DFT results

At the PBEsol level, the (110) facet of DyNiSb [F-43m] (film thickness 4.4 Å) shows a specific surface energy of 1.18 J m-2.
Experimentally, the (110) surface of GaSb (F-43m) has an electron affinity of 4.06 eV (single crystal, (110) face, photoelectric threshold minus gap). At the LDA level, the (110) facet of zinc-blende gallium antimonide (film thickness 8.6 Å) shows an electron affinity of 4.24 eV.
According to PBEsol, the (11-20) facet of FeCoPt [P3m1] (film thickness 5.3 Å) has an electronic density of states near the Fermi level (within about 0.2 eV) of 1.063 states/eV per atom, a spin polarisation in the vicinity of the Fermi level of -55.92 % and a maximum atom-resolved spin moment of 2.963 μB.
At the PBE level, the (111) surface of L12 TiPd3 [Pm-3m] (4.5 Å film) shows a calculated band gap of 0.00 eV.
According to PBE, a neutral vanadium vacancy in Ta2VC3 [P-3m1] (24 atoms/cell) has an electronic density of states near the Fermi level (within about 0.4 eV) of 0.326 states/eV per atom.
At the PBEsol+D3(BJ) level, CsRbSnI6 [F-43m] (remark: doubtful: the cell and its end members may not have kept one structure) shows an energy of mixing ΔE_mix (reference states: Cs2SnI6 and Rb2SnI6, both in space group Fm-3m) of 0.272 meV per atom.
At the PBE level, a neutral Ge vacancy (site 5 of 5) in Sn2Ge5Si5 [P3m1] (36-atom cell) shows an average outward relaxation of the first-neighbor shell around the defect of -0.224 Å and a largest displacement magnitude among host-lattice atoms of 0.457 Å.
According to PBEsol, a neutral Sr vacancy in SrSnO3 [Imma] (30-atom cell) has an average outward relaxation of the first-neighbor shell around the defect of 0.266 Å and a largest displacement magnitude among host-lattice atoms of 0.302 Å.
According to PBE, a nanosheet of WSSe [P3m1] (number of layers: 1) (remark: doubtful: it includes the strain energy of another functional's geometry) has a formation energy from the elements of -0.69 eV atom⁻¹.
At the PBE+D3(BJ) level, NbBiCl [P3m1] shows a cell length a of 3.235 Å, a lattice parameter c of 7.503 Å, a crystal density of 8.237 g/cm³, a mean NN distance of 2.697 Å and an average spacing between neighboring layers of 7.503 Å.
According to HSEsol, the (11-20) facet of ScY2AlO6 [P-6m2] (film thickness 7.1 Å) has a calculated band gap of 4.61 eV.
Experiment gives bulk ZrO2 (tetragonal, P42/nmc) a band gap of 5.8 eV. According to HSEsol, the (100) facet of zirconia [P42/nmc] (film thickness 8.9 Å) has a calculated band gap of 4.53 eV.
According to vdW-DF, a P-on-N substitution in ordered Hf0.5Zr0.5N [P-6m2] (1 of 18 replaced) (remark: doubtful: it includes the strain energy of another functional's geometry) has a substitutional energy of 3.53 eV.
In experiments on WS2 (P63/mmc), the optical gap is 1.98 eV (nanostructure, 1 layer, room-temperature photoluminescence). According to PBE, a sheet of WS2 [P63/mmc] (4 layers) has a calculated band gap of 1.08 eV.
At the PBE level, the (0001) facet of alpha-quartz silica (film thickness 9.2 Å) shows a mean NN distance of 1.608 Å, a distance between the top and bottom atomic planes of the slab of 8.460 Å and a shortest interatomic distance d_min of 1.533 Å.
At the AM05 level, neutral interstitial vanadium in Bi3V3N8 [Pm] (28 atoms/cell) shows a total spin moment ms of the cell of 0.962 μB and a maximum atom-resolved spin moment of 0.237 μB.
At the PBE level, L12 TiZn3 [Pm-3m] (remark: doubtful: it includes the strain energy of another functional's geometry) shows a formation energy from the elements of -0.17 eV atom⁻¹.
Experiment gives BN (cubic, F-43m) an electron affinity of -0.3 eV. At the PBEsol level, a nanosheet of boron nitride [P-6m2] (number of layers: 1) shows an electron affinity of 1.26 eV.
At the SCAN level, a Br-on-Te substitution in maslovite (PtBiTe) (1 of 8 replaced) (remark: doubtful: it includes the strain energy of another functional's geometry) shows a substitutional energy of 0.59 eV.
At the PBEsol level, HfSnO4 [P21/c] shows an atomic volume of 12.3 Å³ per atom.
At the PBE level, a neutral O vacancy in ordered BaZr0.5Ti0.5O3 [Fm-3m] (relative to the pure elements, supercell of 30 atoms) shows a formation enthalpy of 5.92 eV.
According to r²SCAN, a sheet of NbW3S4Se4 has a cell length a of 6.611 Å, a lattice parameter b of 11.42 Å, a mean NN distance of 2.454 Å, a geometric thickness (center to center of the outermost atoms) of 3.428 Å and an average nearest-neighbor distance around S (CN = 3) of 2.417 Å.
According to vdW-DF-C09, Cs3SnPb2Br9 [P-3m1] (remark: doubtful: the cell and its end members may not have kept one structure) has an energy of mixing ΔE_mix (reference states: CsPbBr3 and CsSnBr3, both in space group Pm-3m) of 0.696 meV per atom.
At the PBE level, the (110) facet of Fe2PtPd [Pmmm] (film thickness 6.6 Å) shows a specific surface energy of 1.69 J m-2.